Q: What does r2SCAN give for rhombohedral Mn₃Na₂Cl₈ in No. 166 (↑↑↓ spin order)?
A: The largest atomic spin magnetic moment is 4.456 μB and the relative total energy (ferromagnetic start = 0) is -0.941 meV per Mn atom.

Task: estimate the HSE06+D3 result for monoclinic S (elemental sulfur) in No. 15.
Answer: theoretical E_g^dir 3.419 eV and m_h* (harmonic average over directions) 2.173 m_e

Task: estimate the SevenNet-l3i5 (machine-learned potential) result for monoclinic AgCuGeS₃ in No. 8 ((001) plane strained biaxially by -2.25%).
Answer: cell volume per atom 20 A^3/atom

Task: estimate the MACE-MPA-0 (machine-learned potential) result for trigonal Mo₂WTaC₄ in No. 156 ((0001) plane strained biaxially by -1%).
Answer: cell volume per atom 10 A^3/atom

Q: What does r²SCAN+rVV10 give for HfTi2Pt in Ama2?
A: The near-Fermi-level density of states (DOS, window half-width ≈ 0.2 eV) is 1.150 states/eV per atom.

Task: estimate the r2SCAN result for tetragonal Au₄Cu₄Ru in No. 139.
Answer: enthalpy of formation 0.1 eV per atom

Q: What does r2SCAN give for trigonal ordered PbHg₂S₀.₅Se₂.₅ in No. 156?
A: The unit cell dimension a is 4.362 angstrom, the c is 23.20 angstrom, the crystallographic density D_x is 7.137 g/cc and the mean nearest-neighbour (NN) spacing is 2.716 angstrom.

Task: estimate the PET-OMat-S (machine-learned potential) result for La6GdSe8 in Fm-3m.
Answer: cell volume per atom 30 A^3/atom

Task: estimate the HSEsol result for Y2Zn2Cd in P4/mbm (remark: doubtful).
Answer: near-Fermi-level density of states (DOS, window half-width ≈ 0.2 eV) 0.574 states/eV per atom

Q: What does r²SCAN+D3(BJ) give for rhombohedral VHf₂S₆ in No. 148 (at 2 GPa)?
A: The cell volume per atom is 20 A^3/atom.

Task: estimate the PBEsol result for trigonal Zn₅PbSe₆ in No. 156.
Answer: enthalpy of formation -0.6 eV per atom

Q: What does HSE06+D3 give for C6H8N10O10 in P-1?
A: The unit cell dimension a is 6.691 angstrom, the b is 6.747 angstrom, the c is 8.181 angstrom, the crystallographic density D_x is 1.842 g/cc, the mean nearest-neighbour (NN) spacing is 1.202 angstrom and the minimum distance from H to its nearest neighbors is 1.021 angstrom.
When it is measured, a = 6.713, b = 6.77, c = 8.138 Å (173 K, X-ray diffraction, on the paper's own axes).